First-principles data

Formula; Space group; System; Theory; Remark; Result; observed
zinc-blende CdS; F-43m; (110) surface, 8.4 Å film; HSE06@PBE; -; ionisation energy 6.68 eV; CdS (phase not stated): ionisation energy = 6.7 eV (single crystal, (110) face, 1x1 surface)
hexagonal AlCNbTi; P6̄m2, #187; -; PET-OMAD-S (machine-learned potential); -; mean atomic volume 13.9 A^3/atom; -
alpha-Al₂O₃; R3̄c, #167; phosphorus-on-oxygen substitution, 1 out of 24; DFT (r2SCAN); doubtful: it includes the strain energy of another functional's geometry; substitution energy E_sub 10.81 eV; -
trigonal ordered Ge₀.₂₅Si₀.₇₅; P3m1, #156; (112̄0) surface plane, 3.9 Å film with H-terminated surfaces; HSE06@PBE; -; calculated smallest valence-to-conduction band gap at the same k-point 4.017 eV; -
trigonal AlGa₅N₆; P31m, #157; (101̄0) surface plane, 4.8 Å thick film; DFT (PBE); -; surface energy γ 1.74 J m-2; -
Ruddlesden-Popper Ba₂O₄Pb; I4/mmm, #139; (001) surface plane, 13.3 Å thick film; DFT (PBEsol); -; surface energy γ 0.60 J m-2; -
rhombohedral C₂SiTi; R3m, #160; neutral carbon antisite on the silicon site, cell size N_atoms = 28; RPBE; -; "calculated widest DOS gap near the Fermi level EF 1.146 eV; calculated energy gap between occupied and unoccupied states 1.146 eV"; -
trigonal CMoNNb; P3m1, #156; antimony-on-niobium substitution, 1 out of 9; DFT (PBEsol); doubtful: it includes the strain energy of another functional's geometry; substitution energy E_sub 5.11 eV; -
rock-salt ScSe; Fm-3m; -; rSCAN; -; "average DOS within approximately ±0.2 eV of the Fermi level 0.568 states/eV per atom; mean Fermi velocity ⟨vF⟩ 6.955 10⁵ m/s"; -
rhombohedral ordered Sn₀.₂Ge₀.₈S₀.₂Te₀.₈; R3m, #160; (112̄0) surface plane, 6.3 Å thick film; DFT (r2SCAN); -; electron affinity (EA) 4.24 eV; -
rhombohedral C₅Ti₈; R3̄m, #166; phosphorus-on-carbon substitution (site 3 of 3), P doping level: 20%; BLYP; -; average DOS within approximately ±0.4 eV of the Fermi level 0.548 states/eV per atom; -
hexagonal PbSe₂Ta; P6̄m2, #187; (112̄0) surface plane, 7.0 Å thick film; DFT (PBE); -; WF 4.30 eV; -
trigonal ordered W₀.₅Mo₀.₅SSe; P3m1, #156; tantalum-on-tungsten substitution, 1 out of 4; PBE+D3(BJ); -; "lattice parameter a 3.240 Å; c-axis length 12.27 Å; average distance from the dopant site to its 6 nearest neighbors 2.497 Å; volumetric strain based on volume per atom 0.524 %"; -
rhombohedral ordered Ga₀.₅Al₀.₅As₀.₇₅Sb₀.₂₅; R3m, #160; (112̄0) surface plane, 8.3 Å thick film; DFT (LDA); -; electron affinity (EA) 4.13 eV; -
monoclinic ordered Sn₀.₇₅Si₀.₂₅O₂; C2, #5; -; DFT (PBE); -; electron effective mass m* 0.49 m_0; -
orthorhombic Ag₉AuBi₂; Cmmm, #65; -; rSCAN; -; average DOS within approximately ±0.4 eV of the Fermi level 0.286 states/eV per atom; -
orthorhombic GeS; Pnma, #62; sheet, 3 monolayers; HSE06@PBE; -; electron affinity (EA) 3.27 eV; GeS (Pnma): electron affinity = 4.11 eV (photoemission ionisation energy minus band gap)
monoclinic AuIn; Pm, #6; -; DFT (LDA); -; average DOS within approximately ±0.4 eV of the Fermi level 0.319 states/eV per atom; -
fluorite-type NiSi₂; -; (111) surface plane, 12.5 Å thick film; DFT (LDA); doubtful: it includes the strain energy of another functional's geometry; surface energy γ 1.27 J m-2; -
tetragonal ClCsITl; P4mm, #99; -; PET-OMat-S (machine-learned potential); -; lowest optical-branch frequency at the BZ center (negative for an imaginary mode) 20.95 cm⁻¹; -
rock-salt BrLi; Fm3̄m, #225; chlorine-on-bromine substitution, 1 out of 16; DFT (PBEsol); -; substitution energy E_sub -0.34 eV; -
orthorhombic BaBiClO₂; Cmcm, #63; (100) surface plane, 11.6 Å thick film; hybrid DFT (HSE06); -; electron affinity (EA) 3.72 eV; -
MgGa2GeN4; Pmm2; Bi substituting for Ge, under +2% of biaxial strain in the (001) plane (on the ordered crystal's own axes), 1 in 4; DFT (PBE); -; "net spin magnetisation per cell 0.926 μB; largest on-site spin moment 0.204 μB"; -
GeSi3O8; Cmmm; Ag substituting for Si (site 2 of 2), 1 in 6; DFT (PBE); -; calculated energy gap between occupied and unoccupied states 0.000 eV; -
β-AlGaO₃; C2/m, #12; (100) surface plane, 6.0 Å thick film; DFT (r2SCAN); -; electron affinity (EA) 3.46 eV; -
rhombohedral CHf₂O; R3̄m, #166; -; DFT (PBEsol); -; "lattice parameter a 3.229 Å; c-axis length 15.92 Å"; -
monoclinic SSb₂SeTe; P2₁/m, #11; -; DFT (PBE); doubtful: the gap is so narrow that the bands may be inverted; electron effective mass m* 0.15 m_0; -
orthorhombic PdS₂; Pbca, #61; (010) surface plane, 5.6 Å thick film; DFT (PBEsol); -; surface energy γ 0.42 J m-2; -
GePb₃S₄; -; sheet; DFT (LDA); doubtful: the cell and its end members may not have kept one structure; mixing enthalpy ΔH_mix with respect to PbS and GeS in the same 2D structure 28.00 meV/atom; -
Ru2Rh; C2/c; (001) surface, 4.2 Å film; DFT (r2SCAN); -; average DOS within approximately ±0.2 eV of the Fermi level 1.262 states/eV per atom; -
orthorhombic ordered Zn₀.₂₅Cd₀.₇₅S₀.₇₅Se₀.₂₅; Amm2, #38; -; PBE+D3; -; electron effective mass m* 0.11 m_0; -
fluorite-type Ga₂Pt; -; aluminum-on-gallium substitution, 1 out of 16; DFT (PBEsol); -; substitution energy E_sub -0.41 eV; -